{"compound": "cubic Ba2ZrGeO6", "space_group": "Fm-3m", "system": "on the lattice of Ba2ZrSnO6", "method": "GGA-PBEsol", "theoretical band gap [eV]": 2.9}
{"compound": "Er2SbO2", "space_group": "I4/mmm", "method": "SevenNet-l3i5 (machine-learned potential)", "remark": "without LO-TO splitting", "highest zone-center phonon frequency [cm⁻¹]": 523}
{"compound": "RuCoNiAl3", "space_group": "P3m1", "method": "optPBE-vdW", "density of states within about 0.2 eV of the Fermi level [states/eV per atom]": 0.485}
{"compound": "tetragonal Ti4WZn3", "space_group": "P4/mmm", "method": "rev-vdW-DF2", "remark": "doubtful: it includes the strain energy of another functional's geometry", "formation energy [eV per atom]": -0.2}
{"compound": "tetragonal Sr2Ir2InSi", "space_group": "P4mm", "method": "HSEsol+SOC", "density of states within about 0.2 eV of the Fermi level [states/eV per atom]": 0.386}
{"compound": "WMo2O8", "space_group": "P-3m1", "system": "-1.5% biaxial strain in the (0001) plane", "method": "r2SCAN+rVV10", "lattice constant a [Å]": 5.552, "lattice constant c [Å]": 6.199, "density [g/cm³]": 5.054, "mean distance to the nearest neighbour [Å]": 1.785, "shortest distance from O to its first shell of neighbours [Å]": 1.717, "longest distance from O to its first shell of neighbours [Å]": 1.918}
{"compound": "monoclinic BaAgI2Br", "space_group": "C2", "method": "WC", "remark": "doubtful: it relaxed to a cell whose proportions differ from the given one's by over 8%", "theoretical smallest direct gap [eV]": 2.592}
{"compound": "monoclinic Ag2ZnSnSe3S", "space_group": "Cm", "method": "HSE06", "formation energy [eV per atom]": -0.5}
{"compound": "orthorhombic InGaPAs", "space_group": "Pmm2", "system": "-1.2% uniaxial strain along [001]", "method": "MN15", "theoretical band gap [eV]": 2.4}
{"compound": "trigonal HfZrN2", "space_group": "P-3m1", "method": "HSE06", "remark": "doubtful: it includes the strain energy of another functional's geometry", "formation energy [eV per atom]": -1.8}
{"compound": "monoclinic InAl4P5", "space_group": "Cm", "method": "MS-B86bl", "formation energy [eV per atom]": -0.6}
{"compound": "Ce2NBi", "space_group": "P4/nmm", "method": "HSE06", "volume [Å³ per atom]": 26}
{"compound": "YSi2TaS8", "space_group": "I-4m2", "method": "GGA-PBEsol", "lowest optical phonon at the zone centre (negative if imaginary) [cm⁻¹]": -69.93}
{"compound": "orthorhombic WRuCoIr", "space_group": "Pmmm", "method": "HSE06", "remark": "without LO-TO splitting", "highest zone-center phonon frequency [cm⁻¹]": 244}
{"compound": "A15 Nb3Si", "system": "+1% uniaxial strain along [110], other dimensions held", "method": "HSE06", "theoretical band gap [eV]": 0.0, "measured": "unstrained Nb3Si (Pm-3n): band gap = 0 eV (a metal, no gap)"}
{"compound": "hexagonal YCu3B2", "space_group": "P6/mmm", "method": "LDA", "theoretical band gap [eV]": 0.0}
{"compound": "rhombohedral Li3AgCl4", "space_group": "R3m", "system": "-1% biaxial strain in the (0001) plane", "method": "GGA-PBEsol", "energy relative to the unstrained cell [meV/atom]": 0.463, "mean in-plane stress, positive in tension [GPa]": -0.345}
{"compound": "tetragonal LiAg2SbS4", "space_group": "I-4", "system": "-1% uniaxial strain along [110]", "method": "SOGGA11", "energy relative to the unstrained cell [meV/atom]": 0.463, "uniaxial stress, positive in tension [GPa]": -0.411}
{"compound": "orthorhombic Ta2Ni2Sn", "space_group": "Cmmm", "method": "r2SCAN-L", "volume [Å³ per atom]": 16}
{"compound": "SrPbWMoO8", "space_group": "I-4", "system": "on the lattice of BaSrWMoO8", "method": "HSE06", "remark": "without LO-TO splitting", "highest zone-center phonon frequency [cm⁻¹]": 940}
{"compound": "monoclinic Mg2GaAl2", "space_group": "P2/m", "method": "mBEEF", "density of states within about 0.2 eV of the Fermi level [states/eV per atom]": 0.384}
{"compound": "tetragonal PdPt7Si4", "space_group": "I-42m", "method": "PET-OMat-S (machine-learned potential)", "volume [Å³ per atom]": 16}
{"compound": "VNb2N3", "space_group": "Cm", "method": "GGA-PBEsol", "remark": "doubtful", "electron-phonon coupling constant λ": 0.103, "electrons' mean free path at 300 K [nm]": 18.20}
{"compound": "CsInF2Cl2", "space_group": "P4/mmm", "method": "HSE06", "theoretical smallest direct gap [eV]": 5.032, "median energy of the optical transitions [eV]": 12.10}